Calculated properties

Formula & Symmetry & System & Theory & Result & measured \\
\hline
CoBi2Te4 & R-3m & - & rev-vdW-DF2 & crystal density 8.070 g/cc; nearest-neighbor distance averaged over all atoms 2.888 Å; lattice parameter a 4.141 Å; cell length c 41.03 Å; average of the 6 shortest interatomic distances from the Co site 2.692 Å & - \\
PdNi$_5$Sn$_2$ intermetallic & Pmm2 & - & PBE & crystal density 9.698 g/cc; nearest-neighbor distance averaged over all atoms 2.593 Å; lattice parameter a 4.334 Å; b 5.508 Å; cell length c 4.571 Å; average of the 12 shortest interatomic distances from the Ni site 2.675 Å & - \\
In4Al2P3N3 & Cm & - & PBEsol & crystal density 4.979 g/cc; nearest-neighbor distance averaged over all atoms 2.172 Å; lattice parameter a 16.03 Å; b 3.634 Å; cell length c 7.645 Å; lattice angle β of the conventional cell 103.9 ° & - \\
ScGe$_2$GaTe$_5$ & P3m1 & - & rev-vdW-DF2 & crystal density 5.924 g/cc; nearest-neighbor distance averaged over all atoms 2.840 Å; lattice parameter a 4.102 Å; cell length c 17.27 Å; average of the 6 shortest interatomic distances from the Ga site 2.974 Å & - \\
Pb2Si4C5Ge & P3m1 & - & rev-vdW-DF2 & crystal density 6.284 g/cc; nearest-neighbor distance averaged over all atoms 2.019 Å; lattice parameter a 3.197 Å; cell length c 19.68 Å; average Pb-site bond length (first coordination sphere) 2.253 Å & - \\
tetragonal perovskite TiPbO$_3$ & - & - & PBE & crystal density 7.161 g/cc; nearest-neighbor distance averaged over all atoms 1.991 Å; lattice parameter a 3.844 Å; cell length c 4.757 Å; shortest Pb–X distance (X any atom) 2.479 Å & density 7.82 g/cm³ (macedonite, tetragonal perovskite), a = 3.904, c = 4.152 Å (tetragonal perovskite, 300 K) \\
MoRu$_2$Al intermetallic & Fm$\bar{3}$m & - & PBEsol & crystal density 9.742 g/cc; nearest-neighbor distance averaged over all atoms 2.620 Å; lattice parameter a 6.052 Å; average of the 8 shortest interatomic distances from the Mo site 2.620 Å & - \\
Ni & - & - & PBEsol & crystal density 9.351 g/cc; nearest-neighbor distance averaged over all atoms 2.452 Å; lattice parameter a 3.467 Å; average of the 12 shortest interatomic distances from the Ni site 2.452 Å & density 8.902 g/cm³ (cubic close-packed, 298 K), a = 3.524 Å (fcc) \\
Na$_2$H$_2$PCl & Amm2 & - & PBE+D3(BJ) & crystal density 1.812 g/cc; nearest-neighbor distance averaged over all atoms 2.065 Å; lattice parameter a 3.535 Å; b 4.407 Å; cell length c 13.46 Å; average Na-site bond length (first coordination sphere) 2.697 Å & - \\
indium gallium aluminum selenide In$_2$GaAlSe$_6$ & Cm & - & PBE & crystal density 5.241 g/cc; nearest-neighbor distance averaged over all atoms 2.557 Å; lattice parameter a 16.92 Å; b 3.978 Å; cell length c 7.673 Å; lattice angle β of the conventional cell 100.9 ° & - \\
strontium zirconium tin oxide Sr$_2$ZrSnO$_6$ & P4/mmm & - & PBE & crystal density 5.614 g/cc; nearest-neighbor distance averaged over all atoms 2.231 Å; lattice parameter a 4.156 Å; cell length c 8.243 Å; average of the 6 shortest interatomic distances from the Sn site 2.065 Å & - \\
Ti$_2$Nb$_2$CN$_3$ & Cmmm & - & PBEsol & crystal density 6.896 g/cc; nearest-neighbor distance averaged over all atoms 2.137 Å; lattice parameter a 6.103 Å; b 8.659 Å; cell length c 3.058 Å; average of the 6 shortest interatomic distances from the Ti site 2.162 Å & - \\
potassium lanthanum titanium oxide KLaTi$_2$O$_6$ & Fm$\bar{3}$m & - & PBEsol & crystal density 5.228 g/cc; nearest-neighbor distance averaged over all atoms 2.104 Å & - \\
NiAs-type CrAs & - & - & PBEsol & crystal density 6.880 g/cc; nearest-neighbor distance averaged over all atoms 2.485 Å; lattice parameter a 3.580 Å; cell length c 5.520 Å; average of the 8 shortest interatomic distances from the Cr site 2.554 Å & CrAs (B31 (MnP type), Pnma): density 6.81 g/cm³ \\
AlB2P3 & P3m1 & - & PBE+D3(BJ) & crystal density 2.573 g/cc; nearest-neighbor distance averaged over all atoms 2.014 Å; lattice parameter a 3.200 Å; cell length c 20.59 Å; average of the 3 shortest interatomic distances from the P site 2.028 Å & - \\
cubic Mn3Ga & Fm-3m & +1.5% uniaxial strain along [110] & PBEsol & crystal density 8.375 g/cc; nearest-neighbor distance averaged over all atoms 2.470 Å; shortest center-to-vertex distance in the Mn coordination polyhedron 2.470 Å; longest Mn–neighbour distance in the first coordination sphere 2.475 Å; mean strain normal to the load axis -0.595 % & unstrained Mn3Ga (tetragonal, I4/mmm): density 7184 kg/m³ (300 K, from X-ray cell) \\